At the r2SCAN+rVV10 level, BiSi2O4 (space group R-3m) shows a formation energy from the elements of -2.48 eV atom⁻¹.

At the r2SCAN+rVV10 level, the Cu2MgGeSe4 (110) surface (space group Pmn21) shows a specific surface energy of 0.43 J/m2.

At the r2SCAN+rVV10 level, Hg3O2(BF4)I2 (space group P21/c) shows a formation energy from the elements of -1.41 eV atom⁻¹.

According to r2SCAN+rVV10, AgCu2PO4 (space group P-1) has a largest local moment of 0.71 Bohr magnetons, a net magnetization of 0.01 T, a magnitude of the spin polarisation of the Fermi-level density of states of 25 % and an energetic preference for ferromagnetism over the lowest-lying alternative ordering of -11 meV per magnetic atom.

At the HSE level, CuMnTeO5F (space group Pna21) shows a calculated smallest direct gap of 2.58 eV, a calculated density of 5.68 g/cc and a decomposition energy ΔEd (compound minus competing phases) of 7 meV/atom.

According to r²SCAN, tetragonal SiS2 has a volume of 22.3 Å³ per atom. As measured, SiS2 (I-42d) has a volume of 21.34 Å³/atom (diffraction).

At the r²SCAN level, Y11Ti9N20 (space group P3) (treated as non-magnetic) shows a formation energy from the elements of -1.83 eV atom⁻¹.

At the r²SCAN level, MnTe2 (space group Pnnm) shows a volume of 28.6 Å³ per atom. In the lab, MnTe2 (Pa-3) shows a volume of 27.89 Å³/atom (diffraction).

At the r2SCAN+rVV10 level, Zn2ZrS4 (space group P3m1) shows a total magnetic moment per atom of 0.00 μB/atom.

At the r2SCAN+U+rVV10 level, MoBr4Cl (space group P-1) (remark: not an altermagnet) shows a degree of spin polarisation of a current flowing in the best direction of 0.00 %, a largest altermagnetic splitting between spin-up and spin-down bands of 0.00 eV and an average altermagnetic spin splitting of 0.000 eV.

According to r²SCAN, ScTa6Ge (space group Cmcm) has a volume of 18.4 Å³ per atom.

According to r²SCAN, the BaSn2 (11-22) surface (space group P-3m1) has a specific surface energy of 0.51 J/m2.

According to r²SCAN, the Nb2VMn3 (0001) surface (space group R-3m) has a specific surface energy of 2.54 J/m2.

According to r2SCANh, BaTiS3 (space group Cc) has a calculated smallest direct gap of 1.22 eV and a calculated density of 3.95 g/cc. When BaTiS3 (hexagonal, P63cm) is measured, the band gap is 0.3 eV (approximate value).

According to r²SCAN, CaCo4N4 (space group I4/m) has a largest local moment of 1.49 Bohr magnetons, a net magnetization of 0.00 T, a magnitude of the spin polarisation of the Fermi-level density of states of 0.00 % and an energetic preference for ferromagnetism over the lowest-lying alternative ordering of -58 meV per magnetic atom.

At the r²SCAN level, SrTa3O4 (space group Cmmm) shows a volume of 13.8 Å³ per atom.